DFT results

Q: What does GGA-PBE give for the (010) surface of TaNbAsP [Imm2] (5.2 Å film)?
A: The E_vac − E_F is 4.47 eV.

Task: estimate the GGA-PBE result for a (10-10) film of PtCuSn2 (about 11 Å thick, with Pb for the outermost Sn).
Answer: E_vac − E_F 3.91 eV

Task: estimate the rev-vdW-DF2 result for a two-dimensional crystal of HfTaS₂Te₂ [P2/m] (1-layer).
Answer: E_vac − E_F 4.74 eV

Task: estimate the r²SCAN result for the (001) surface of bcc Fe [Im-3m] (8.5 Å film).
Answer: E_vac − E_F 3.75 eV
In experiments on it, the work function is 4.67 eV ((001) face).

Q: What does GGA-PBE give for the (11-20) surface of Sc3InN4 [R-3m] (4.8 Å film)?
A: The E_vac − E_F is 3.29 eV.

Q: What does GGA-PBE give for the (100) facet of Mo₂CoS₄ [C2/m] (slab thickness = 11.3 Å)?
A: The E_vac − E_F is 3.85 eV.

Q: What does DFT-LDA give for a two-dimensional crystal of TiSnTaS₆ [R3] (1-layer) (remark: doubtful)?
A: The E_vac − E_F is 5.92 eV.

Q: What does GGA-PBEsol give for the (100) facet of Co₂HfSi₂ [I4/mmm] (slab thickness = 5.5 Å)?
A: The E_vac − E_F is 4.64 eV.

Task: estimate the GGA-PBE result for the (110) facet of TaTiRu₂ [P4/mmm] (slab thickness = 4.3 Å).
Answer: E_vac − E_F 4.44 eV

Q: What does GGA-PBEsol give for the (110) facet of Ta₂W₂TiC₅ [I4/mmm] (slab thickness = 8.8 Å)?
A: The E_vac − E_F is 3.91 eV.

Q: What does PBEsol+D3 give for the (101̄0) facet of AuCuSb₂ [P3̄m1] (slab thickness = 3.7 Å)?
A: The E_vac − E_F is 3.80 eV.

Task: estimate the optB88-vdW result for the (112̄0) facet of ZrNbC₂ [R3̄m] (slab thickness = 4.8 Å).
Answer: E_vac − E_F 4.01 eV